DFT results

Bi1 Na3 S4 (space group P-421c) by HSE => theoretical band gap 1.77 eV
Ca1 Ge3 Y1 (space group Immm), (001) facet by r²SCAN => work function 2.33 eV
Ga2 Ge1 Rh2 (space group P-3m1) by r²SCAN => net magnetic moment 0.00 μB/atom
F6 K4 Pb1 (space group R-3c) by r²SCAN => volume 19.3 Å³/atom
K2Li3InS4 (space group P4222) by GGA-PBEsol => density 2.61 g/cm³
SiH3AsH2 on a Si–Ge dimer of Si(100) at +2% strain by PySCF (PBE-D3) => binding energy of the intact molecule 0.943 eV, barrier to moving the hydrogen 0.345 eV, binding energy of the split molecule 2.41 eV, energy released on splitting 1.47 eV
Ba2 N2 Th1 (space group P-3m1) by r2SCAN+rVV10 => density 6.86 g/cm³, cohesive energy 5.20 eV/atom, states at Fermi level 0.375 per eV per atom
Zr11Te8 (space group C2/m), (10-1) surface by r2SCAN+rVV10 => surface energy 0.48 J/m2
Ag1 S2 Y1 (space group P1) by HSE => theoretical band gap 2.40 eV
vacancy on a four-coordinated site in ZrO2 for Δμ(O) = −4 eV by VASP (PBEsol, Makov-Payne) (remark: Fermi level 2 eV below the conduction edge) => formation energy 0.398 eV
Sc1 Sn2 Sr2 (space group Cmcm) by r²SCAN => formation energy -0.73 eV/atom
layer of In2PAs on +0%-strained AlGa3Sb4, starting with the anion plane by GGA-PBEsol => size of the barrier's strain 2.36 %
Cl6 Mg2 Zn1 (space group Cm) by a hybrid's calculation of manganese's light (HSE06 ΔSCF on r2SCAN+U's structure, scaled to measurement) => energy of Mn²⁺'s emission 1.86 eV
Cu1 O3 Ta1 (space group R-3c) by r2SCAN+rVV10 => net magnetic moment 0.00 μB/atom
ThAgAu2 (space group P63/mmc) by r²SCAN => net magnetic moment 0.00 μB/atom
Ce1 Ge1 Ni1 (space group Pnma) by r²SCAN => density 8.05 g/cm³, cohesive energy 4.91 eV/atom, states at Fermi level 0.651 per eV per atom